Computed values

ordered RhAsTe0.75S0.25 [Cm, no. 8]
functional: DFT (PBEsol)
heat of formation: -0.50 eV atom⁻¹

Zr3IrRhNiAl3 [P-6, no. 174]
functional: r2SCAN meta-GGA
calculated band-gap energy: 0.00 eV

sperrylite (PtAs2)
functional: DFT (PBEsol)
bulk modulus B0: 156 GPa
experiment: bulk modulus = 224 GPa (cubic pyrite, powder, synchrotron X-ray diffraction in diamond anvil cell)

LiSeSbS [Pm, no. 6]
functional: r2SCAN meta-GGA
polycrystalline shear modulus in the Voigt-Reuss-Hill approximation: 16.94 GPa
aggregate Young's modulus Y (VRH): 41.79 GPa
Poisson's ratio (Hill): 0.233
aggregate compressional wave velocity VP: 3.395 km s⁻¹
shear sound speed (polycrystalline): 2.003 km s⁻¹
Debye temperature derived from elastic moduli: 230.5 K